Calculated properties

formula; space group; system; theory; remark; ω_max(Γ) [1/cm]; expt.
gallium niobium oxide (GaNbO₄); F4̄3m, cubic; +0.75% uniaxial strain along [110]; DFT (PBEsol); without LO-TO splitting; 1011; -
Ir₄P₄Te₃S; R3, rhombohedral; +3% biaxial strain in the (0001) plane, other dimensions held; hybrid DFT (HSE06); without LO-TO splitting; 390; -
ScSbNi₂O₆; R3, rhombohedral; -1% biaxial strain in the (11-20) plane; DFT (PBEsol); "not the ground state; without LO-TO splitting"; 673; unstrained ScSbNi2O6 (R3): highest zone-centre phonon 723 cm⁻¹ (polycrystal, unpolarised Raman)
Ta₃Pd intermetallic; Pm3̄n, cubic; -; MACE-MPA-0 (machine-learned potential); without LO-TO splitting; 123; -
Ca2Hg2SiGe; P-6m2; -; DFT (r2SCAN); without LO-TO splitting; 264; -
TlTeH; P1̄, triclinic; -0.8% biaxial strain in the (100) plane; rVV10; without LO-TO splitting; 4187; -
MgAl2B6; P6/mmm; -; PET-OMat-S (machine-learned potential); without LO-TO splitting; 917; -
Zr₅Co intermetallic; P4/mmm, tetragonal; -; PET-OMat-S (machine-learned potential); without LO-TO splitting; 190; -
barium sulfide (BaS₂); Immm, orthorhombic; +3.6% biaxial strain in the (010) plane; GAM; without LO-TO splitting; 534; BaS2 (C2/c): highest zone-centre phonon 474 cm⁻¹ (nanostructure, Raman)
NbRh₃In₂ intermetallic; P4/mmm, tetragonal; -; DFT (r2SCAN); without LO-TO splitting; 223; -
calcium mercury chloride (CaHgCl₂); R3̄m, rhombohedral; +2.25% shear strain between [0001] and [11-20]; DFT (PBEsol); without LO-TO splitting; 268; -
sodium mercury selenide (Na₂HgSe₂); I4/mmm, tetragonal; -1.6% biaxial strain in the (001) plane; DFT (r2SCAN); without LO-TO splitting; 257; -
GaAl₃P₃Sb; Amm2, orthorhombic; -; GFN1-xTB (tight binding); without LO-TO splitting; 384; -
Cu8Ag; I4/mmm; -; GFN1-xTB (tight binding); without LO-TO splitting; 152; -
ZrCu₂Hg intermetallic; Fm3̄m, cubic; on the lattice of ZrCu2Zn; DFT (r2SCAN); without LO-TO splitting; 236; -
TaVWRu intermetallic; P4mm, tetragonal; -4.5% uniaxial strain along [110]; DFT (PBEsol); without LO-TO splitting; 301; -